Computed values

We ran HSE06 on TlIF₄ (C2/m, No. 12) and found that its heat of formation is -1.56 eV atom⁻¹.
We ran anisotropic Eliashberg theory in PBEsol on LaPd (Cmcm, No. 63) and found that its anisotropic Eliashberg Tc is 0.2 K.
When SrSbS₂Cl (Pnma, No. 62) is calculated with r²SCAN+rVV10, the energy above the convex hull of competing phases is 39 meV atom⁻¹.
When LiPd₇ (Fm3̄m, No. 225) is calculated with r²SCAN, the heat of formation is -0.16 eV atom⁻¹.
We ran r²SCAN+rVV10 on chalcopyrite CdSnP2 (I-42d) and found that its heat of formation is -0.16 eV atom⁻¹. Experiment gives it a formation enthalpy of -89.8 kJ/mol.
We ran r²SCAN+D4 on W2Mo3Se2S8 (P3m1) and found that its electron DOS mass is 1.55 m_e, its minimum energy separation to the next conduction band for states near the CBM is 0.02 eV, its smallest principal value of the conduction-band effective mass tensor is 0.45 m_e, its energy of the next band above the CBM at the same k-point, relative to the CBM is 0.02 eV, its density of states effective mass of holes mdh is 1.36 m_e and its smallest energy separation to the next band among states near the valence band maximum is 0.03 eV.
We ran r²SCAN+rVV10 on PbBiO2Cl (Cmcm) and found that its magnetization M is 0.00 μB per atom.
When Y2In (P63/mmc) is calculated with r²SCAN, for the best-conducting or the mean polarisation, the energy of the lowest-lying plasmon mode for the most conducting or the mean polarization is 12.77 eV.
When beta-SnSe (Cmcm) is calculated with vdW-DF-cx, the density ρ is 6.35 g/cm3 and the energy above the convex hull of competing phases is 7 meV atom⁻¹. When SnSe (Pnma) is measured, the density is 6.2 g/cm³.
We ran r²SCAN with the coupling to phonons on LiIr2Si (Fm-3m) and found that its r2SCAN Sommerfeld coefficient is 2.11 mJ/(mol K²).
We ran HSE06 on Al₃AsO₆ (P3̄, No. 147) and found that its calculated energy band gap is 5.45 eV.
When KAgNb₂O₆ (R3, No. 146) is calculated with r²SCAN, the density ρ is 5.60 g/cm3, the energy above the convex hull of competing phases is 18 meV atom⁻¹ and the atomisation energy per atom is 5.78 eV atom⁻¹.
We ran r²SCAN on ZrCuGe (P4/nmm, No. 129) and found that its heat of formation is -0.64 eV atom⁻¹.
When calcium indate (R3̄m, No. 166) is calculated with r²SCAN, the heat of formation is -2.14 eV atom⁻¹.
We ran r²SCAN+rVV10 on strontium iodate (Fdd2, No. 43) and found that its average volume per atom is 16.7 A^3/atom. Experiment gives Sr(IO3)2 (P-1) a volume of 16.06 Å³/atom (296 K, diffraction).
When Cs₂Pd₃Si₃ (C2, No. 5) is calculated with r²SCAN+rVV10, the density ρ is 5.41 g/cm3, the energy above the convex hull of competing phases is 52 meV atom⁻¹, the atomisation energy per atom is 4.08 eV atom⁻¹ and the density of states at the Fermi energy is 0.15 per eV per atom.
When K₂Ag₃BH₄ (P3m1, No. 156) (wavelength: 633, thickness: 10) is calculated with r²SCAN, the plasma energy (minimum over polarisation directions) is 0.43 eV, the optical transmission window width above the lowest-energy plasmon is 0.36 eV, the reflectance (633 nm) is 66 %, the negative of the ratio of the real to the imaginary part of the permittivity at 633 nm is 3.80, the perceptual lightness L* is 85 and the color coordinate a* is -2.
When Zn₅Sb₂Br₄ (P31m, No. 157) is calculated with r²SCAN+rVV10, the magnetization M is 0.00 μB per atom.
We ran r²SCAN on Li₄SCl₂ (R3̄m, No. 166) and found that its heat of formation is -1.80 eV atom⁻¹.
We ran r²SCAN on KYPd₂P₂ (P6₃/mmc, No. 194) and found that its density ρ is 5.18 g/cm3, its energy above the convex hull of competing phases is 20 meV atom⁻¹, its atomisation energy per atom is 4.29 eV atom⁻¹ and its density of states at the Fermi energy is 0.51 per eV per atom.
We ran r²SCAN on double perovskite Ca₂ScSbO₆ and found that its ratio of coherence conductivity κc to total lattice thermal conductivity κL at 300 K (BTE with the r2SCAN functional) is 8 %, its ratio of maximum to minimum directional lattice thermal conductivity at 300 K from the Boltzmann transport equation with the r2SCAN functional is 1.10, its κ_lat along the lowest-conductivity axis (T = 300 K, BTE, r²SCAN) is 6.70 W/(m K), its average frequency-normalised phonon broadening at 300 K at the r2SCAN level is 1.8 %, its r2SCAN Boltzmann-transport lattice thermal conductivity κl along the best-conducting direction at 300 K is 7.37 W/(m K) and its mean free path above which phonons carry half of the heat at 300 K (Boltzmann transport, r²SCAN) is 44.9 nm.
We ran r²SCAN+rVV10 on zirconium nitride chloride (R3̄m, No. 166) and found that its separation ΔE between the top valence band and the next lower band at the hole band edge is 1.63 eV, its minimum energy separation to the next conduction band for states near the CBM is 1.09 eV, its smallest energy separation to the next band among states near the valence band maximum is 1.46 eV and its average in-plane hole effective mass is 1.17 m_e.
We ran r²SCAN, from the optical spectrum on BaMgGe4 (P6/mmm) and found that its intraband plasma frequency is 5.50 eV.
We ran PBEsol, harmonic on LiPb₂InS₄ (C2/m, No. 12) and found that its lowest Γ-point optical phonon frequency (PBEsol, negative if imaginary) is 51 cm-1, its highest Γ-point phonon frequency without LO-TO splitting (PBEsol) is 257 cm-1, its PBEsol frequency of the softest cell-doubling mode (negative values denote imaginary modes) is 29 cm-1, its most negative phonon frequency (PBEsol, 0 if no imaginary modes) is 0 cm-1, its PBEsol highest phonon frequency ω_max is 280 cm-1 and its PBEsol mean phonon frequency ⟨ω⟩ is 146 cm-1.